| crystal | symmetry | case | method | remark | result | experiment |
|---|---|---|---|---|---|---|
| NaAgClBr | R3m | +1.5% biaxial strain in the (0001) plane, other dimensions held | GGA-PBEsol | - | low-frequency dielectric constant 10 | - |
| Sn₃Ge₅C₂ | Imm2 | (001) plane strained biaxially by +1.5% | MACE-MPA-0 (machine-learned potential) | - | atomic volume 22 A^3/atom | - |
| cubic perovskite lead metastannate | Pm-3m | - | GGA-PBE | - | atomic volume 14 A^3/atom | PbSnO3 (Fd-3m): volume = 15.39 Å³/atom (diffraction) |
| NaLiAg2Te2 | P-3m1 | - | GGA-PBE | - | calculated energy band gap 0.5 eV | - |
| ZnHgTe₂ | P3m1 | (0001) plane strained biaxially by +0.75% | GGA-PBE | - | strain energy 0.783 meV per atom; avg. in-plane stress (+ = tension) 0.537 GPa | - |
| Nb₂Hf₂ZrN₅ | Imm2 | fixed ZrTi₂Nb₂N₅ cell | r²SCAN | - | density of electronic states g(E) within roughly 0.2 eV on either side of the Fermi level 0.351 states/eV per atom | - |
| In₄NSb₃ | P3m1 | - | GGA-PBE | doubtful: it includes the strain energy of another functional's geometry | E_f 0.2 eV per atom | - |
| FeMnAs | P-62m | under 6 GPa | GGA-PBEsol | - | magnetic moment 1.4 μ_B/atom | - |
| orthorhombic perovskite BTO | - | (010) plane strained biaxially by -4.5% | GGA-PBE | without LO-TO splitting | ω_max(Γ) 541 cm⁻¹ | unstrained BaTiO3 (Amm2): highest zone-centre phonon = 532 cm⁻¹ (Raman scattering) |
| Zn₂SeTe | P3m1 | - | HSE06@PBE | - | calculated smallest valence-to-conduction band gap at the same k-point 1.224 eV | ZnSe0.5Te0.5 (alloy, F-43m): band gap = 2.3 eV |
| VTaO₄ | P2₁/c | - | RPBE | without LO-TO splitting | ω_max(Γ) 799 cm⁻¹ | - |
| fluorite-type cobalt disilicide | Fm-3m | under 3 GPa | GFN1-xTB (tight binding) | - | lowest q = 0 optical phonon frequency ν_opt (minus sign if imaginary) 325.0 cm⁻¹ | - |